First-principles data

Experiment gives NaAu(IO3)4 (P1) a volume of 15.52 Å³/atom (293 K, diffraction). triclinic NaAu(IO3)4 (space group P1) was studied in r2SCAN, where its mean atomic volume equals 16 Å^3/atom.
Within r2SCAN, orthorhombic Pd6PtCu5 (space group Cmmm) is found to have an unscreened Drude ħω_p of 4.82 eV, a minimum principal-axis bare plasma energy ħω_p,min of 4.31 eV, a plasmonic quality factor −ε_1/ε_2 at 633 nm of 0.71, a total solar absorptance of an opaque surface of 30 %, a T_vis of a 10 nm film of 26 % and a bandwidth of hyperbolic dispersion of 0.00 eV.
tetragonal PbPaNS2 (space group P4/nmm) was studied in r2SCAN + spin-orbit coupling, where its spin splitting of the valence band equals 0.00 meV, its linear-in-k valence-band spin-splitting parameter equals 0.00 eV Å, its conduction-band spin splitting Δ_c equals 0.00 meV and its linear spin-splitting coefficient of the conduction band equals 0.00 eV Å.
Ca5CuZn4 (space group P4/mmm) was studied in r2SCAN, where its unscreened Drude ħω_p equals 5.77 eV, its minimum principal-axis bare plasma energy ħω_p,min equals 5.49 eV, its lowest plasmon frequency equals 9.73 eV, its plasmonic quality factor −ε_1/ε_2 at 633 nm equals 0.60, its total solar absorptance of an opaque surface equals 29 % and its T_vis of a 10 nm film equals 45 %.